Simulation summary

Task: estimate the DFT-PBE result for NaZn4As3 in R-3m.
Answer: V/N 21.0 A^3/atom
Experiment gives NaZn4As3 (R-3m) a volume of 20.61 Å³/atom (200 K, diffraction).

Task: estimate the DFT-r2SCAN result for Ag2PbSiS4 in I-42m.
Answer: V/N 21.8 A^3/atom